First-principles data

Formula; Space group; System; Theory; Average volume per atom [Å³ per atom]; experiment
Fe8PtNi3; P-3m1; uniaxially strained by +1.5% along [0001]; MACE-MPA-0 (machine-learned potential); 12.4; -
Hg2SSe; Cm; +1.6% biaxial strain in the (010) plane; Stillinger-Weber (force field); 27.0; -
C54 titanium disilicide; Fddd; -; PET-OMAD-S (machine-learned potential); 13.8; volume = 14.14 Å³/atom (diffraction)
Mg2PdZn; P4/mmm; uniaxially strained by -0.5% along [001]; PET-OMat-S (machine-learned potential); 17.0; -
BiSb3S3Te3; R3m; uniaxially strained by -2% along [100]; PBE+D3(BJ); 27.7; -
WMoO5; Amm2; under biaxial strain of +1.2% in the (001) plane; DFT (LDA); 13.0; -
hexagonal pentamolybdenum trisilicide; -; uniaxially strained by -2% along [0001]; DFT (r2SCAN); 14.3; unstrained Mo5Si3 (I4/mcm): volume = 14.17 Å³/atom (diffraction)
ordered Ge0.25Si0.75; P3m1; -; RPBE; 21.7; -
AlZrTaC3; C2/m; -; PW91; 11.5; -
Li3Ag; Fm-3m; -; PBE+D3; 15.4; -
Pb2SbTaO6; Pmm2; at 1.5 gigapascals; DFT-PBE; 16.5; -
cubic CsHgCl3; Pm-3m; -; DFT-PBE; 31.5; volume = 32.20 Å³/atom (diffraction)
La2CoIn5Ga5; I-4m2; under biaxial strain of -0.5% in the (100) plane; DFT-PBE; 23.7; -
Pd4PbSi; Pmmn; -; MACE-MPA-0 (machine-learned potential); 16.8; -
ScSbSeTe2; R3m; -; DFT (LDA); 27.4; -
ordered CdSe0.5Te0.5; P4/mmm; at 1.5 gigapascals; DFT-PBEsol; 24.0; -